First-principles data

formula & symmetry & system & method & mean atomic volume [Å^3/atom] & experiment \\
\hline
pyrite-type ruthenium disulfide & - & at 3 gigapascals & DFT (r2SCAN) & 14.7 & RuS2 (Pa-3) at ambient pressure: volume 14.72 Å³/atom (diffraction) \\
C$_{2}$PbSi & P6$_{3}$mc, No. 186 & - & PET-OMat-S+D3(BJ) (machine-learned potential) & 14.0 & - \\